| Formula | Symmetry | System | Theory | Remark | Result | experiment |
|---|---|---|---|---|---|---|
| Bi1 Se4 Te1 | P2/m | nanosheet, 1 ML | optB86b-vdW | - | electronic DOS in a window of about ±0.2 eV centered on the Fermi energy 0.561 states/eV per atom | - |
| wolframite-type indium niobate | - | point defect Ag_Nb, 1-in-4 replacement | PET-OMat-S (machine-learned potential) | - | energy of substitution 11.36 eV | - |
| Mo1 S3 Te1 W1 | Pm | nanosheet, 2 ML | TASK | doubtful | conduction-band effective mass 0.49 m0 | - |
| Cd3 Mg3 Se5 Te1 | P3m1 | - | DFT-r2SCAN | - | cell length a 4.333 Å; c-axis length 21.09 Å | - |
| Al2 In5 N2 P5 | Imm2 | point defect In_Al⁰ (next to 4 P), calculated in a cell of 28 atoms | revPBE0 | - | calculated largest E_g near the Fermi energy 1.222 eV; calculated energy gap between occupied and unoccupied states 1.222 eV | - |
| YS2 | P21/c | - | DFT-PBEsol | - | volume per atom 19.3 Å^3/atom | - |
| LAO (010) | C2/c | 9.8 Å thick film | DFT-PBEsol | - | calculated smallest valence-to-conduction band gap at the same k-point 2.939 eV | bulk LaAlO3 (R-3c): band gap = 5.6 eV (single crystal, optical measurement) |
| Ge4 Si2 Ti3 | C2 | - | DFT-HSE06 | - | volume per atom 15.0 Å^3/atom | - |
| Se2 Te1 | C2/m | nanosheet, 4 ML | r²SCAN+D3(BJ) | - | conduction-band effective mass 0.23 m0 | - |
| TaNbN2 | P321 | neutral Ta-on-Nb antisite (6-fold site), 36-atom cell | DFT-HSE06 | - | electronic DOS in a window of about ±0.4 eV centered on the Fermi energy 0.085 states/eV per atom | - |
| Cu4 Y1 Zn2 | I4/mmm | point defect V_Cu⁰, pure-element reservoirs, 28-atom supercell | PET-OMAD-S (machine-learned potential) | - | energy of formation 0.82 eV | - |
| C3 Hf1 Mo1 Ta2 (11-20) | R3m | 7.8 Å thick film | DFT-HSE06 | - | electron work function 3.84 eV | - |